Calculated properties

Compound	Space group	Functional	Mean atomic volume [Å³ per atom]	measured
CdAl4P4S	R3m	DFT-r2SCAN	21.3	-
Cd2AsI	Pna21	r2SCAN+rVV10	33.2	-
Rb3CuAu3	Cmcm	r2SCAN+rVV10	29.3	-
Ni2Cu3Be4Ga	P4/mmm	DFT-r2SCAN	9.9	-
Ni2PdPtO6	R3	r2SCAN+U	10.4	-
Pb5Te	Imm2	DFT-r2SCAN	32.4	-
LiLaYAuO6	P21	DFT-r2SCAN	12.1	-
Re4Pt3	P-3m1	DFT-r2SCAN	14.8	-
TiSn2O4	P42/mbc	DFT-r2SCAN	15.4	-
Sr2Pt2Ag	Immm	DFT-r2SCAN	24.0	-
WBSe3	P3m1	r2SCAN+rVV10	18.9	-
GeIrTe	P213	r2SCAN+rVV10	20.0	-
CuAgAsP3	P21/c	r2SCAN+rVV10	18.1	-
CaTc2Ge2	I4/mmm	DFT-r2SCAN	18.4	-
LuTaO4	I41md	DFT-HSE06	12.8	LuTaO4 (P2/c): volume 11.92 Å³/atom (diffraction)
Ta5Sb3As	Cm	r2SCAN+rVV10	20.1	-